Simulation summary

| Compound | Symmetry | Case | Theory | Remark | Result | lab value |
|---|---|---|---|---|---|---|
| Ba3Nb2TiO9 | P-3m1, no. 164 | neutral V(O) (next to 2 Nb), relative to the pure elements, supercell of 30 atoms | PBEsol | - | formation energy 6.49 eV | - |
| Pd5Ag7 | C2/m, no. 12 | (100) face, film 19.3 angstroms in thickness | r2SCAN | - | vacuum work function 4.77 eV | - |
| Sc2BiSbTe6 | Pm, no. 6 | 2D sheet, 1 ML | HSE06+D3 | - | energy of cleavage 0.32 J/m2 | - |
| wolframite-type ScTaO4 | P2/c, no. 13 | Gd(Sc), 1 in every 4 substituted | PBEsol | - | substitution energy E_sub 0.23 eV | - |
| CaRhIrSn2 | P4/nmm, no. 129 | (100) face, film 6.6 angstroms in thickness | PBEsol | - | density of states within about 0.2 eV of the Fermi energy 0.480 states/eV per atom | - |
| WIrCo2 | Ama2, no. 40 | - | r2SCAN | - | total spin magnetic moment of the cell 13.79 μB; maximum spin magnetic moment on a single atom 1.137 μB | - |
| Mg2AuSn | P4/mmm, no. 123 | Ag(Au), 1 in every 8 substituted | r2SCAN | - | cell parameter a 3.335 Å; unit-cell parameter c 7.393 Å; average of the 8 shortest interatomic distances from the doping site 2.871 Å; ΔV/V (per-atom volumes) -0.398 % | - |
| Nb4SbSe8 | F-43m, no. 216 | - | r2SCAN+D3(BJ) | - | density of states within about 0.4 eV of the Fermi energy 0.638 states/eV per atom | - |
| NaAuI3 | C2/m | - | PET-MAD-S 1.6+D3(BJ) (machine-learned potential) | without LO-TO splitting | highest phonon wavenumber at q = 0 (without LO–TO splitting) 202 cm-1 | - |
| Cu3Ag6Pd3Sn4 | Cm | - | HSE06 | doubtful: it includes the strain energy of another functional's geometry | enthalpy of mixing ΔH_mix from the Pmm2 end members Cu3Ag3Sn2 and Ag3Pd3Sn2 -20.12 meV/atom | - |
| Yb4Os7Ge6 | Im-3m, no. 229 | neutral V(Ge), relative to the pure elements, supercell of 34 atoms | PET-OMat-S (machine-learned potential) | - | formation energy 2.86 eV | - |
| Sr3Nb2O7 | I4/mmm, no. 139 | neutral V(O) (site 1 of 3), 24-atom host supercell | HSE06 | - | density of states within about 0.4 eV of the Fermi energy 0.376 states/eV per atom | - |
| RhCu3Ga3 | P63/m, no. 176 | (0001) face, film 8.2 angstroms in thickness | HSE06 | - | vacuum work function 4.64 eV | - |
| BaPt4In6 | I-42m, no. 121 | (001) face, film 5.0 angstroms in thickness | r2SCAN | - | density of states within about 0.2 eV of the Fermi energy 0.603 states/eV per atom | - |
| Mn2Ga2Si | - | (0001) film, about 10 Å thick (on the ordered crystal's own axes), with Al for the outermost Ga | SOGGA | - | total magnetic moment per atom 0.71 μ_B/atom | - |
| SiGe | R3, no. 146 | B(Si) (site 3 of 4), 1 in every 24 substituted | PBEsol | doubtful | substitution energy E_sub 0.61 eV | - |
| NdTlSe2 | R-3m | (11-20) surface, 4.2 Å film | PET-OMat-S (machine-learned potential) | not the ground state | surface energy γ 0.37 J/m2 | - |
| Sb2Ga2STe4Se | Cm, no. 8 | - | r2SCAN+D3(BJ) | - | density of states within about 0.4 eV of the Fermi energy 0.156 states/eV per atom | - |
| MoPt5Cu4 | P4/mmm | Pd substituting for Pt (site 2 of 3), 10% Pd | v2-sregTM | - | density of states within about 0.4 eV of the Fermi energy 0.859 states/eV per atom | - |
| SrScPt2Zn | I-4m2 | (100) surface, 10.4 Å film | HSE12s | - | calculated bandgap energy 0.00 eV | - |
| Sr2PdZn | R3m, no. 160 | - | HSE06 | doubtful: it includes the strain energy of another functional's geometry | ΔH_f -0.50 eV/atom | - |
| Ba4B2N4O | Cmce, no. 64 | - | vdW-DF-C09 | - | calculated largest gap near E_F 2.842 eV; calculated energy of the lowest unoccupied state relative to the highest occupied state 2.842 eV | - |
| ZrO2 | C2/m, no. 12 | (001) face, film 13.0 angstroms in thickness | HSE06 | - | surface energy γ 1.28 J/m2 | ZrO2 (monoclinic, P21/c): mean surface energy 2.9 J/m² (surface enthalpy, hydrated surface, averaged over facets, calorimetry on nanoparticles) |
| GaAlP2 | C2, no. 5 | neutral P(Ga) (site 1 of 4), relative to the pure elements, supercell of 32 atoms | LDA | doubtful: it includes the strain energy of another functional's geometry | formation energy 2.48 eV | - |
| SrCa2Ga2 | I4/mmm, no. 139 | (100) face, film 14.5 angstroms in thickness | SCAN+rVV10 | - | density of states within about 0.2 eV of the Fermi energy 0.778 states/eV per atom | - |
| Cd4Hg3ZnS8 | Pm, no. 6 | neutral V(Hg) (site 1 of 3), relative to the pure elements, supercell of 32 atoms | BEEF-vdW | doubtful: it includes the strain energy of another functional's geometry | formation energy 1.93 eV | - |
| AgCN4H4 | P-1, no. 2 | Cd(Ag), 1 in every 4 substituted | r2SCAN+D3(BJ) | - | total spin magnetic moment of the cell 1 μB; maximum spin magnetic moment on a single atom 0.160 μB | - |
| rutile GeO2 | P42/mnm, no. 136 | - | SCAN | - | atomic volume 9.4 Å³/atom | volume 9.26 Å³/atom (diffraction) |
| B1 ScS | - | Cr(Sc), 1 in every 16 substituted | HSE06 | - | maximum spin magnetic moment on a single atom 4.120 μB | - |
| Au4Cu4Ge | I4/mmm, no. 139 | Cd(Au), 1 in every 12 substituted | r2SCAN+rVV10+SOC | - | density of states within about 0.4 eV of the Fermi energy 0.287 states/eV per atom | - |
| Hf3Co2Au3 | P-62m, no. 189 | (10-10) face, film 12.0 angstroms in thickness | PET-OMat-S (machine-learned potential) | - | surface energy γ 2.08 J/m2 | - |
| HfNb2Sn | P21/m, no. 11 | - | SOGGA | - | calculated bandgap energy 0.00 eV | - |